Computed values

Calculations on monoclinic Au$_2$InSn in Pm, no. 6 (Pm order with 100% unlike pairs) with DFT-r2SCAN yield a mass density of 11.29 g cm⁻³ and an average nearest-neighbor distance of 2.823 Å.
With DFT-r2SCAN, we obtain for tetragonal LiInGa$_4$Se$_8$ in P-42m, no. 111 a volume per atom of 25.4 A^3/atom.
With DFT-PBEsol, we obtain for cubic Ca$_6$Cd$_2$N in Fm-3m, no. 225 (+1% biaxial strain in the (111) plane) a volume per atom of 28.0 A^3/atom.
With LAK, we obtain for monoclinic Ge$_2$H$_{12}$B$_2$N$_2$ in P2$_1$/c, no. 14 (at 3 GPa) a harmonic mean of the directional hole effective masses of 1.355 m₀.
With DFT-HSE06, we obtain for Cu6Sn in R-3m (+2.25% biaxial strain in the (10-10) plane, other dimensions held) a calculated band gap E$_g$ of 0.00 eV.
Calculations on tetragonal LiYO$_2$ in P4/nmm, no. 129 (on the lattice of LiBiO2) with MGGAC yield an average electron effective mass of 0.61 m₀.
With PET-MAD-S 1.6 (machine-learned potential), we obtain for hexagonal Li3Sb in P63/mmc (+1.2% biaxial strain in the (0001) plane) a strain energy per atom of 1.535 meV per atom and an average of the two in-plane principal stresses (tension taken as positive) of 1.015 GPa.
With DFT (LDA), we obtain for orthorhombic ordered Ba$_{0.5}$Sr$_{0.5}$Al$_2$Te$_2$Se$_2$ in C222, no. 21 (remark: doubtful: it includes the strain energy of another functional's geometry) an E$_{form}$ of -1.07 eV atom⁻¹.
With DFT-HSE06, we obtain for orthorhombic NbWCoCu in Pmm2, no. 25 (remark: doubtful: it includes the strain energy of another functional's geometry) an E$_{form}$ of 0.39 eV atom⁻¹.
With DFT-PBEsol, we obtain for CaC2-type YC$_2$ a volume per atom of 13.5 A^3/atom. Measurements on it find a volume of 13.95 Å³/atom (diffraction).
Calculations on tetragonal NiPd$_2$Co in I4/mmm, no. 139 with HSE12 yield an average DOS within approximately ±0.2 eV of the Fermi level of 0.276 states/eV per atom, a spin polarization P close to the Fermi level of -29.36 % and a maximum atom-resolved spin moment of 2.553 μ_B.
Calculations on monoclinic MnNi$_2$ in C2/m, no. 12 (+0.75% uniaxial strain along [010]) with DFT-PBEsol yield a volume per atom of 10.8 A^3/atom.
With DFT-PBEsol, we obtain for Zr6CuSn in Pm-3 a lowest zone-center optical phonon frequency (negative if imaginary) of 105.9 1/cm.
With BEEF-vdW, we obtain for rhombohedral PtAuAg$_2$ in R-3m, no. 166 (remark: doubtful: it includes the strain energy of another functional's geometry) an E$_{form}$ of -0.02 eV atom⁻¹.
With DFT-PBEsol, we obtain for Mn2Pt5Co in P3m1 (+3% biaxial strain in the (0001) plane) a magnetic moment per atom of 1.21 μ_B/atom.
Calculations on orthorhombic Mg$_2$Lu$_3$In in Cmmm, no. 65 with MACE-MPA-0 (machine-learned potential) yield an E$_{form}$ of -0.20 eV atom⁻¹.
With rSCAN, we obtain for trigonal Zn$_3$SiGe$_2$C$_3$S$_3$ in P31c, no. 159 (remark: doubtful: it includes the strain energy of another functional's geometry) an E$_{form}$ of -0.13 eV atom⁻¹.
With GFN1-xTB (tight binding), we obtain for tetragonal NbW$_8$ in I4/mmm, no. 139 (-3% biaxial strain in the (001) plane) a volume per atom of 16.3 A^3/atom.
Calculations on tetragonal Sc$_2$FeTl$_4$Sn$_2$ in I4/mmm, no. 139 with AM05 yield a magnetic moment per atom of 0.14 μ_B/atom.
Calculations on monoclinic C$_5$FeO$_5$ in C2/c, no. 15 (-1.2% biaxial strain in the (100) plane) with rVV10 yield an average electron effective mass of 4.50 m₀.
Calculations on tetragonal MgC$_2$ in P4$_2$/mnm, no. 136 (+1.5% biaxial strain in the (110) plane, other dimensions held) with G0W0+BSE yield an E$_B$ of the lowest-lying direct exciton of 0.523 eV and a refractive index at λ = 589 nm from the Bethe–Salpeter equation of 2.003.
With DFT-HSE06, we obtain for hexagonal CaCu in P6$_3$/mmc, no. 194 (on the lattice of SrCu) a calculated band gap E$_g$ of 0.00 eV.
With SG4, we obtain for triclinic La$_4$GeP$_2$Se in P-1, no. 2 (remark: doubtful: it includes the strain energy of another functional's geometry) an E$_{form}$ of -1.48 eV atom⁻¹.
With DFT-PBEsol, we obtain for hexagonal TiSn in P6$_3$/mmc, no. 194 (remark: without LO-TO splitting) a maximum zone-center phonon frequency (no LO-TO splitting) of 280 1/cm.
With DFT-HSE06, we obtain for monoclinic Y$_6$Cu$_6$InGe$_2$ in C2/m, no. 12 (at 15 GPa) an average DOS within approximately ±0.4 eV of the Fermi level of 0.447 states/eV per atom.
Calculations on triclinic ZnScAlSeTe$_3$ in P1, no. 1 with MACE-MPA-0 (machine-learned potential) yield an E$_{form}$ of -0.72 eV atom⁻¹.
With DFT-r2SCAN, we obtain for monoclinic Mg$_4$ZnCdSe$_6$ in C2, no. 5 (remark: doubtful) an average electron effective mass of 0.28 m₀.
With DFT-HSE06, we obtain for orthorhombic Y$_3$Pt$_4$As$_4$ in Immm, no. 71 (on the lattice of Y3Ni4As4) an average DOS within approximately ±0.4 eV of the Fermi level of 0.281 states/eV per atom.
With DFT (LDA), we obtain for monoclinic CsGaSe$_2$ in C2/c, no. 15 a harmonic mean of the directional hole effective masses of 1.442 m₀.
With rVV10, we obtain for SnSSe in Pccm a volume per atom of 31.1 A^3/atom.
With HSEsol, we obtain for triclinic ordered Ge$_2$Si$_2$H$_3$Cl$_5$ in P-1, no. 2 a calculated band gap E$_g$ of 4.88 eV.
With DFT-r2SCAN, we obtain for Al5Sb3As2 in C2 (remark: doubtful) an average electron effective mass of 0.34 m₀.